[r²SCAN] orthorhombic As1 Ru1 Sb1 (space group Pmn2₁): volume per atom = 19 Å³/atom
[r²SCAN] MgTi5As2O16 (space group Cmmm): volume per atom = 10 Å³/atom
[r²SCAN] rhombohedral Rb₄Au₇Tl₂ intermetallic (space group R-3m): volume per atom = 32 Å³/atom
[r²SCAN] rhombohedral RbBeBr₃ (rubidium beryllium bromide) (space group R3m): volume per atom = 34 Å³/atom
[r2SCANh] rhombohedral Fe1 I1 Li2 O6 (space group R-3): volume per atom = 10 Å³/atom
[r2SCAN+rVV10] cubic ThAs (thorium arsenide) (space group Fm-3m): volume per atom = 27 Å³/atom [lab value: volume 26.62 Å³/atom (diffraction)]
[r²SCAN] tetragonal LiCa₂Ta₃O₁₀ (lithium calcium tantalum oxide) (space group I-4m2): volume per atom = 13 Å³/atom
[r²SCAN] orthorhombic YNiAl₄ intermetallic (space group Cmcm): volume per atom = 17 Å³/atom